DFT results

Within r²SCAN+D3(BJ), rhombohedral AsGaInP [R3m] ((0001) biaxial strain, ε = +1%) is found to have a mean atomic volume of 24.3 Å³ per atom.

Within non-SCC DFTB (tight binding), hexagonal O₂Si [P6₂22] (-0.75% [11̄00] uniaxial strain) is found to have a mean atomic volume of 13.0 Å³ per atom. Experimentally, unstrained O2Si (P6222) has a volume of 13.23 Å³/atom (diffraction).

Within PET-OMat-S (machine-learned potential), monoclinic Ba₄NbS₈Sb [C2/m] is found to have a mean atomic volume of 28.4 Å³ per atom.

orthorhombic BaHfO₆PbZr [Pmmm] ((001) biaxial strain, ε = -1.5%) was studied in PBEsol, where its mean atomic volume equals 14.0 Å³ per atom.

orthorhombic NbOTe [Pmn2₁] was studied in PBEsol, where its mean atomic volume equals 17.6 Å³ per atom.

orthorhombic Ge₃Pd₅Pt [Amm2] ((001) biaxial strain, ε = -1.5%) was studied in PET-OMAD-S (machine-learned potential), where its mean atomic volume equals 14.7 Å³ per atom.

Within rev-vdW-DF2, SnAsF [P3m1] (at 2 GPa) is found to have a mean atomic volume of 20.3 Å³ per atom.

Within PET-OMat-S (machine-learned potential), trigonal C₄TaZr₅ [P3m1] is found to have a mean atomic volume of 15.5 Å³ per atom.

Within PW91, hcp Tl (remark: doubtful: the k-mesh, or the interpolation on it, may be too coarse) is found to have a mean atomic volume of 30.9 Å³ per atom. In the lab, Tl (P63/mmc) shows a volume of 28.04 Å³/atom (5 K, diffraction).

KTlCr2F6 [Fm-3m] (+2% biaxial strain in the (001) plane) was studied in AM05, where its mean atomic volume equals 14.8 Å³ per atom.

rhombohedral HfO₄Sn [R3̄m] was studied in PBEsol, where its mean atomic volume equals 10.8 Å³ per atom.

AgCuHgI4 [P222] was studied in GFN1-xTB (tight binding), where its mean atomic volume equals 36.3 Å³ per atom.

Within LAK, Sn2ScTaO6 [Fm-3m] (at 10 GPa) is found to have a mean atomic volume of 13.0 Å³ per atom.

Within PBEsol, tetragonal C₂Cr₂MoTi [P4mm] is found to have a mean atomic volume of 10.6 Å³ per atom.

Within PBE, HfZrNi2Sn2 [R3m] (+1.5% biaxial strain in the (11-20) plane) is found to have a mean atomic volume of 19.6 Å³ per atom.

Within CHGNet 0.3.0 (machine-learned potential), rhombohedral ordered SnS₀.₅Se₀.₅ [R3̄m] is found to have a mean atomic volume of 26.4 Å³ per atom.